{"formula": "ZrSPo", "sg": "Pnma, #62", "xc": "DFT (LDA)", "atomic volume [A^3/atom]": 26}
{"formula": "PbScAuSe₃", "sg": "P2₁/m, #11", "xc": "hybrid DFT (HSE06)", "calculated direct gap E_g,dir [eV]": 0.911}
{"formula": "CdS", "sg": "R3m, #160", "xc": "Stillinger-Weber (force field)", "atomic volume [A^3/atom]": 25, "experiment": "CdS (F-43m): volume = 24.81 Å³/atom (diffraction)"}
{"formula": "orthorhombic MnCoSi", "sg": "Pnma, #62", "case": "-1% uniaxial strain along [010]", "xc": "DFT (r2SCAN)", "atomic volume [A^3/atom]": 12, "experiment": "unstrained MnCoSi (Pnma): volume = 12.27 Å³/atom (diffraction)"}
{"formula": "Cs₂KYBr₆", "sg": "Fm3̄m, #225", "xc": "hybrid DFT (HSE06)", "electron effective mass m* [m_0]": 0.37}
{"formula": "NpFe2", "sg": "Fd-3m", "xc": "DFT-PBEsol", "near-Fermi-level density of states (DOS, window half-width ≈ 0.2 eV) [states/eV per atom]": 2.178, "spin polarization P close to the Fermi level [%]": -22.01, "maximum local spin moment [μB]": 0.415, "experiment": "ordered moment = 1.05 μB (powder, for Fe, 5 K, polarized neutron diffraction in high field)"}
{"formula": "Hg₃GeO₄", "sg": "P1, #1", "case": "+1.5% biaxial strain in the (100) plane", "xc": "MACE-MPA-0+D3(BJ) (machine-learned potential)", "strain energy per atom [meV per atom]": 1.730, "⟨σ_∥⟩ (tension positive) [GPa]": 1.038}
{"formula": "MoCo₄Pt", "sg": "F4̄3m, #216", "xc": "DFT (r2SCAN)", "remark": "doubtful", "min. optical phonon freq. at Γ (imag. as negative) [cm-1]": -247.0}
{"formula": "IrCoPbO6", "sg": "P-31m", "xc": "DFT (r2SCAN)", "net magnetic moment μ [Bohr magnetons per atom]": 0.2}
{"formula": "MnCo₂Pd₉", "sg": "P4/mmm, #123", "case": "on the lattice of MnCo2Ni9", "xc": "DFT-PBEsol", "bulk modulus B_0 [GPa]": 665}
{"formula": "Zn₄NiAuGa₂", "sg": "P4/mmm, #123", "xc": "SevenNet-l3i5 (machine-learned potential)", "remark": "doubtful: the cell is unstable against strain in DFT", "elastic constant C11 [GPa]": 84.71, "elastic constant C12 [GPa]": 86.56, "elastic constant C13 [GPa]": 81.15, "elastic constant C33 [GPa]": 188.0, "elastic constant C44 [GPa]": 17.83}
{"formula": "C28H20N2O4", "sg": "C2/c", "xc": "r²SCAN+D3(BJ)", "remark": "without LO-TO splitting", "highest optical phonon frequency at Γ [cm-1]": 3265}